- LiNiAlI₆ (space group #146): HSE06 calculated smallest direct gap 3.06 eV, calculated band-gap energy (incl. SOC) 2.57 eV
- FeCoSn (space group #11): r2SCAN crystallographic density Dx 7.93 g cm⁻³, atomisation energy per atom 4.07 eV per atom, total density of states (TDOS) at EF 0.673 per eV per atom
- eta2-CuAl (space group #12): r2SCAN rigidity modulus 79 GPa, modulus of elasticity 196 GPa; vs experiment: Young's modulus = 155 GPa
- K₂SbOF₅ (space group #12), (110)-oriented surface: r2SCAN+rVV10 E_surf 0.31 J/m^2